| Crystal | Symmetry | System | Theory | Remark | Result | lab value |
|---|---|---|---|---|---|---|
| InGa4P3As2 | R3m | - | PBEsol | - | atomic volume 22 Å³ per atom | - |
| In2S2Se | C2 | (100) surface, 19.8 Å film | rVV10 | - | theoretical E_g 0.4 eV | - |
| chalcopyrite CuAlS2 | - | - | r2SCAN | - | a 5.293 angstrom; lattice parameter c 10.46 angstrom; crystal density 3.503 g cm⁻³; average nearest-neighbour interatomic distance 2.272 angstrom; shortest nearest-neighbor distance 2.261 angstrom | a = 5.32, c = 10.43 Å (chalcopyrite, 298 K), density 3.45 g/cm³ |
| CdS | P63/mmc | (10-10) facet, 9.9-Å-thick slab | HSE06@PBE | - | ionization energy 6.3 eV | CdS (P63mc): ionisation energy 7.26 eV (photoemission) |
| ScCu3In2O6 | C2/m | (010) surface, 9.8 Å film | LDA | - | ionization energy 4.8 eV | - |
| InAlSSe | - | two-dimensional (2D) nanosheet | PBEsol | doubtful | ionization energy 5.6 eV | - |
| Ge2Sb2Te5 | Cm | - | PET-MAD-S 1.6 (machine-learned potential) | - | atomic volume 32 Å³ per atom | - |
| Si3N4 | - | (0001) surface slab, thickness ~7 Å, P replacing the outermost N atoms | HSE06@PBE | - | electron affinity 3.9 eV | - |
| Pt2Si3 | P63/mmc | neutral vacancy on the platinum sublattice (V_Pt), supercell of 30 atoms | r2SCAN+rVV10 | - | D(E) averaged from about 0.4 eV below to about 0.4 eV above E_F 0.231 states/eV per atom | - |
| Li2TaNbO6 | R3 | - | HSE06 | - | theoretical E_g 5.0 eV | - |
| marcasite-type CuSe2 | - | (100) facet, 7.6-Å-thick slab | revPBE | - | D(E) averaged from about 0.2 eV below to about 0.2 eV above E_F 0.634 states/eV per atom | - |
| PtCoO2 delafossite | - | (11-20) facet, 5.7-Å-thick slab | PET-MAD-S 1.6 (machine-learned potential) | - | specific surface energy 2.2 J/m2 | - |